Calculated properties

LaNi$_{4}$Al$_{8}$ (I4/mmm) by GGA-PBE => magnetic moment 0.00 μB per atom
ZrIn$_{3}$N$_{4}$ (Pm$\bar{3}$m) by LDA => density of states within about 0.2 eV of the Fermi level 0.263 states/eV per atom
Nb2RuCo (P4/mmm) by r²SCAN => theoretical band gap 0.00 eV
γ-Ba$_{4}$Ta$_{2}$O$_{9}$ (P6$_{3}$/m), +1.2% biaxial strain parallel to (0001) by r²SCAN => energy relative to the unstrained cell 2.282 meV/atom, mean in-plane stress, positive in tension 1.721 GPa
1T-platinum ditelluride by vdW-DF2 (remark: doubtful: it relaxed to a cell whose proportions differ from the given one's by over 8%) => volume 31.0 Å³ per atom; vs measured: volume = 24.43 Å³/atom (diffraction)
GaAlO3 (R3c) by GGA-PBE => volume 9.4 Å³ per atom
aluminum monophosphide (R$\bar{3}$m) by GGA-PBE => theoretical smallest direct gap 0.762 eV; vs measured: AlP (cubic, F-43m): smallest direct gap = 3.6 eV (4.2 K, at Γ point)
CeLaSb$_{2}$Te$_{2}$ (P4mm), -0.5% uniaxial strain parallel to [100] by GGA-PBEsol => volume 29.0 Å³ per atom
Li$_{2}$Ga$_{2}$SSe$_{3}$ (P3m1), with the lattice vectors of In$_{2}$Ga$_{2}$SSe$_{3}$ by HSEsol => theoretical band gap 0.57 eV
Sr$_{2}$SnNbO$_{6}$ (P4/mmm) by r²SCAN => density of states within about 0.2 eV of the Fermi level 0.340 states/eV per atom
zinc-blende SiGe (F-43m), -0.75% biaxial strain in the (001) plane by Tersoff (force field) => energy relative to the unstrained cell 1.157 meV/atom, mean in-plane stress, positive in tension -1.170 GPa
NaYAsBr (P4/mmm), -1% biaxial strain parallel to (001) by LDA (remark: doubtful) => density of states within about 0.2 eV of the Fermi level 0.034 states/eV per atom
Co$_{2}$GaAl (P4/mmm), +1% biaxial strain parallel to (110) by GGA-PBE => lowest optical phonon at the zone centre (negative if imaginary) 171.5 cm⁻¹
wurtzite GaN (P63mc), +1% biaxial strain in the (0001) plane by GGA-PBE => electron effective mass 0.15 electron masses; vs measured: unstrained GaN (P63mc): electron mass = 0.2 m_e
fcc lanthanum metal (Fm$\bar{3}$m) by GGA-PBEsol => density 6.891 g/cm³, mean distance to the nearest neighbour 3.617 Å, lattice constant a 5.116 Å, shortest distance from La to another atom 3.617 Å; vs measured: density = 6.15 g/cm³ (fcc, 293 K), a = 5.296 Å (β, fcc)
MoSSe (P6$_{3}$mc), +2.4% biaxial strain parallel to (0001) by PBE+D3(BJ) => lattice constant a 3.287 Å, lattice constant c 12.25 Å, density 5.996 g/cm³, mean distance to the nearest neighbour 2.461 Å, shortest distance from Se to its first shell of neighbours 2.538 Å, longest distance from Se to its first shell of neighbours 2.538 Å